crystal & symmetry & system & method & remark & result & experiment \\
\hline
GaAl$_2$B$_3$N$_6$ & P3m1, #156 & - & LDA & - & DOS within ~0.4 eV of E$_F$ 0.045 states/eV per atom & - \\
MoGeSi & I4mm, #107 & -2% biaxial strain in the (001) plane & PBEsol & - & strain along the (001) plane normal 0.968 % & - \\
Ta$_3$Mo$_5$Si$_8$ & Pmm2, #25 & - & PBE & - & formation energy -0.3 eV/atom & - \\
Mn2IrPd & P4/mmm & - & LDA (VWN) & - & net spin moment 0.0 μB per atom & - \\
HfOS & P2$_1$3, #198 & - & PBEsol & - & length of lattice vector a 5.629 angstrom; calculated density 8.435 g/cm³; average nearest-neighbor distance 2.224 angstrom & a = 5.682 Å (single crystal, X-ray diffraction) \\
YFe$_3$ & R$\bar{3}$m, #166 & +0.8% biaxial strain in the (0001) plane & MACE-MPA-0 (machine-learned potential) & - & cell volume per atom 16 A^3/atom & - \\
Sc$_3$InN$_4$ & Pm$\bar{3}$m, #221 & - & LDA & - & K$_0$ 219 GPa & - \\
Ti$_3$Mo$_3$Al$_2$C$_4$ & P3m1, #156 & -1% biaxial strain in the (10-10) plane & PBEsol & - & DOS within ~0.4 eV of E$_F$ 0.430 states/eV per atom & - \\
Na$_3$Cl$_2$Br & P$\bar{6}$m2, #187 & -3% biaxial strain in the (0001) plane & PBEsol & - & strain along the (0001) plane normal 1.363 % & - \\
HfZrO$_4$ & P$\bar{4}$m2, #115 & - & PBE & - & length of lattice vector a 3.605 angstrom; c-axis length 5.255 angstrom; calculated density 8.112 g/cm³; average nearest-neighbor distance 2.072 angstrom; shortest O–X distance (X in the first shell) 2.067 angstrom; longest O–X distance (X = first-shell neighbor) 2.077 angstrom & - \\
InGa5N5Sb & P3m1 & - & MACE-MPA-0 (machine-learned potential) & - & C44 5.08 GPa; Poisson's ratio ν$_H$ in the Hill approximation 0.338 & - \\
Re$_4$Se$_3$Te$_5$ & Pm, #6 & - & r²SCAN+D3(BJ) & - & calculated density 9.567 g/cm³; average nearest-neighbor distance 2.602 angstrom; length of lattice vector a 6.059 angstrom; unit-cell parameter b 3.387 angstrom; c-axis length 13.71 angstrom; conventional-cell β 91.52 ° & - \\
TaSi$_4$C$_5$ & R3m, #160 & - & PET-OMat-S (machine-learned potential) & - & Voigt–Reuss–Hill shear modulus 119.2 GPa; modulus of elasticity (Hill average) 298.6 GPa; C11 412.0 GPa; C12 95.77 GPa; C13 82.73 GPa; C33 461.1 GPa & - \\
Ce$_2$TiO$_6$ & P$\bar{3}$m1, #164 & - & PBEsol & - & C33 283.0 GPa; C44 116.4 GPa; Poisson's ratio ν$_H$ in the Hill approximation 0.321; longitudinal sound velocity v$_l$ (polycrystalline) 6.844 km/s; v$_t$ (polycrystal) 3.516 km/s; elastic Debye temperature θ$_D$ 515.2 K & - \\
Sc$_5$InN$_6$ & C2/m, #12 & +0.5% biaxial strain in the (001) plane & PBE & - & length of lattice vector a 16.76 angstrom; unit-cell parameter b 3.240 angstrom; c-axis length 5.562 angstrom; calculated density 4.940 g/cm³; average nearest-neighbor distance 2.248 angstrom; shortest In–X distance (X in the first shell) 2.334 angstrom & - \\
AuCu3Sn4 & P2/m & - & PBEsol & - & formation energy -0.1 eV/atom & - \\
GdRuSn & Pnma & - & PBE+U & - & length of lattice vector a 7.480 angstrom; unit-cell parameter b 4.800 angstrom; c-axis length 7.420 angstrom & - \\
WMoS$_2$Se$_2$ & P3m1, #156 & at 2 GPa & GLLB-SC & - & m$_h$* (harmonic average over directions) 0.760 m_0 & - \\
In4P3As & Cm & +1% biaxial strain in the (010) plane & GFN1-xTB (tight binding) & - & strain-induced change in total energy 1.657 meV atom⁻¹; average in-plane stress (tensile positive) 1.007 GPa & - \\
CdAl2SiO6 & P-3m1 & - & MACE-MPA-0+D3(BJ) (machine-learned potential) & - & Voigt–Reuss–Hill shear modulus 51.96 GPa; modulus of elasticity (Hill average) 135.5 GPa; C11 262.8 GPa; C12 141.1 GPa; C13 59.12 GPa; C33 118.1 GPa & - \\
rock-salt PbTe & - & - & rVV10 & - & calculated density 7.746 g/cm³; average nearest-neighbor distance 3.298 angstrom; length of lattice vector a 6.597 angstrom; average distance from the Pb site to its 3 nearest neighbors 3.298 angstrom & density 8.1 g/cm³, a = 6.46 Å (cubic, 298 K) \\
BaCaCu2Si2 & Pmm2 & - & RPBE & - & formation energy -0.3 eV/atom & - \\
cinnabar (HgS) & - & -2.25% biaxial strain in the (10-10) plane & PBE+D3(BJ) & doubtful & effective mass of electrons 0.68 m_0 & unstrained HgS (sphalerite, F-43m): electron mass 0.045 m_e \\
HfTa$_3$O$_8$ & R$\bar{3}$, #148 & - & PBE & - & calculated bandgap 0.0 eV & - \\